DFT results

SnS2, free-standing 2D crystal, two layers, turned 180°, S over Sn
functional: LDA
computed bandgap: 1.32 eV

BInP2 [P-4m2]
functional: PBE
computed bandgap: 0.15 eV

Mo2S3Se [P3m1]
functional: HSE06@PBE
computed bandgap: 1.17 eV
experiment: Mo2S3Se (alloy, P63/mmc): optical gap 1.79 eV (1 layer, photoluminescence)

B27 TiSi
functional: PBEsol
computed bandgap: 0.00 eV
experiment: band gap 0 eV (metallic, no gap)

GaAlPAs [P-4m2], 4 + 4 superlattice
functional: PBEsol
computed bandgap: 1.01 eV

cubic LaAlO3 [Pm-3m]
functional: GW (G₀W₀@PBE)
computed bandgap: 4.77 eV
experiment: LaAlO3 (perovskite): band gap 5.6 eV (d-state bandgap)

Cd4S2TeSe [I-42m]
functional: PBEsol
computed bandgap: 0.58 eV

MoSSe, sheet, two layers, turned 180°, Se over S
functional: HSE06
computed bandgap: 1.49 eV

MoSe2, sheet, two layers, turned 180°, Se over a hollow
functional: HSE06@PBE
computed bandgap: 1.68 eV

orthorhombic FeSe2
functional: PBEsol
computed bandgap: 0.32 eV
experiment: band gap 0.9 eV

ZrSSe, free-standing 2D crystal, two layers, turned 180°, S over S
functional: HSEsol
computed bandgap: 1.18 eV

WZ GaAs
functional: PBEsol
computed bandgap: 0.44 eV
experiment: GaAs (phase not stated): band gap 1.42 eV (298 K, direct, intrinsic)